1. potassium thallium selenide K2Tl8Se5 (C2): HSE calculated lowest direct bandgap 0.62 eV
2. Rb4CoO2I2 (Immm): r2SCAN+rVV10 magnetic moment per atom 0.00 μB/atom
3. rubidium zirconium iodide RbZr3I6 (P-1): r2SCAN+D3 D_calc 5.31 g/cm3, energy above the convex hull of competing phases 35 meV atom⁻¹
4. Cs2TiF6 (cesium hexafluorotitanate) (P-3m1): AFQMC on the volume (with the RPA's size correction and r2SCAN+rVV10's curve) V_AFQMC 17.86 Å³/atom, AFQMC bulk modulus 33 GPa [expt.: volume 18.59 Å³/atom (295 K, diffraction)]